With PBE, we obtain for a two-dimensional structure of BiSb₃S₃Te₃ (biaxial in-plane strain ε = +1.5%) an electron effective mass m* of 0.13 m_e. With PBE+D3(BJ), we obtain for WMoN₂Br₂ (P-6m2) a heat of formation of 0.23 eV/atom. With PBE, we obtain for TiSnO₄ (Cmmm) a computed electronic band gap of 1.67 eV. When TiO2 (I41/amd) is measured, the volume is 12.01 Å³/atom (diffraction). Calculations on anatase titanium(IV) oxide (I4₁/amd) with PBEsol yield an atomic volume of 11.3 A^3/atom.